DFT results

According to r2SCAN+rVV10, W4Sc3CoY4O24 (#9) has an average volume per atom of 11.7 Å3/atom.
At the r2SCAN level, SnTi16Pb15O48 (#99) shows an average volume per atom of 13.3 Å3/atom.
At the r2SCAN level, Ca2Na5N (#166) shows a ρ(300 K) of 5.2 μΩ-cm.
According to r2SCAN+rVV10, SiP (P63/mmc) has a total magnetic moment per atom of 0.00 Bohr magnetons per atom.
According to r2SCAN+rVV10, with independent particles, Bi2CdPt2Y (#122) (gap: HSE06) has a thickness giving an optical density (OD) of 3 at a wavelength of 193 nm of 48 nm, an index of refraction of the film at 193 nm of 1.54 and an extinction coefficient k of the film at 193 nm of 2.27.
According to r2SCAN+rVV10, AlInP2 (#31) has a mass density of 3.71 g cm⁻³, a formation energy with respect to competing phases of 10 meV/atom and an energy of cohesion of 3.90 eV atom⁻¹.
At the r2SCAN level, GaZnNi3Ge (#187) shows a mass density of 7.68 g cm⁻³, an energy of cohesion of 3.95 eV atom⁻¹ and a total density of states (TDOS) at E_F of 0.496 per eV per atom.
At the AMSET without the carriers' screening of phonons (r2SCAN's bands fitted to HSE06's, with spin-orbit coupling) level, BiLi2Na (#225) (temperature: 300, bands: hse06, carriers: electrons, doping: 19) shows an AMSET electron drift mobility at T = 300 K of 141 cm2/V·s, an electron drift mobility along the second-best axis at T = 300 K from AMSET of 141 cm2/V·s, a relative contribution of polar optical phonons to electron scattering in the pure crystal at 300 K of 99 %, an inverse electron lifetime due to polar phonons in the impurity-free crystal at 300 K of 48.2 per ps, an electron mobility at n = 10¹⁹ cm⁻³ and 300 K (AMSET) of 106 cm2/V·s and an electrical conductivity at an electron concentration of 10¹⁹ cm⁻³ and 300 K (AMSET) of 170 S/cm.
According to G0W0 with the Wannier-Mott model (from r2SCAN), MoB2S4 (#156) (remark: estimated for the indirect exciton, with the direct one at 2.30 eV, and with the binding by the Wannier-Mott model) has a calculated E_g^opt (G0W0+BSE) of 1.97 eV.
According to r2SCAN+rVV10, CuGaGe2N4 (I-4) has an average volume per atom of 11.0 Å3/atom.
At the r2SCAN+rVV10 level, Mn2Ta Laves phase shows an average volume per atom of 14.0 Å3/atom. Experimentally, it has a volume of 13.26 Å³/atom (diffraction).
According to r2SCAN, Ti2Sc6O13 (#8) has a mass density of 3.57 g cm⁻³ and an energy of cohesion of 7.04 eV atom⁻¹.
According to r2SCAN+rVV10, BiY2SbTe2 (#129) has a total magnetic moment per atom of 0.00 Bohr magnetons per atom.
According to r2SCAN, Ta4RuTe4 (#72) has an RMS Fermi velocity v_F,rms of 2.75 10⁵ m/s, a plasma frequency for light polarized along a of 0.55 eV, a plasma energy along the b direction of 0.55 eV, a c-axis plasma frequency of 3.56 eV and an ω_p,max/ω_p,mid (r2SCAN) of 6.5.
At the r2SCAN+rVV10 level, PbCaSrSe3 (#107) shows a shear modulus of 30 GPa and an elastic modulus (E) of 75 GPa.
According to r2SCAN, BaIr2O6 (P-31m) has a formation enthalpy of -1.41 eV atom⁻¹.
According to Meep, on r2SCAN with the gap of HSE06, pyrochlore Zr2Gd2O7 has a wire-grid extinction ratio (ER) at λ = 193 nm of 12.6 dB and a wire-grid transmittance T at λ = 193 nm of 26 %.
According to HSE06, rock-salt PbSe (Fm-3m) has a min[E_CB2(k) − E_CB1(k)] for k near the CBM (HSE06, up to 5 eV) of 1.57 eV.
According to r2SCAN, GaZn2CuS4 (#121) has a total magnetic moment per atom of 0.00 Bohr magnetons per atom.
At the r2SCAN+rVV10 level, RhScO3 (#161) shows a total magnetic moment per atom of 0.00 Bohr magnetons per atom.
According to r2SCAN, Rh3GaO6 (#7) has a formation enthalpy of -1.17 eV atom⁻¹.
At the r2SCAN level, Tc8V6Nb17O16 (#123) shows a total magnetic moment per atom of 0.00 Bohr magnetons per atom.
At the rev-vdW-DF2 level, OF (#5) shows an average volume per atom of 15.6 Å3/atom.
At the r2SCAN level, Al4Ga3Ag2TlSe12 (#4) shows a mass density of 4.87 g cm⁻³, a formation energy with respect to competing phases of 7 meV/atom and an energy of cohesion of 3.56 eV atom⁻¹.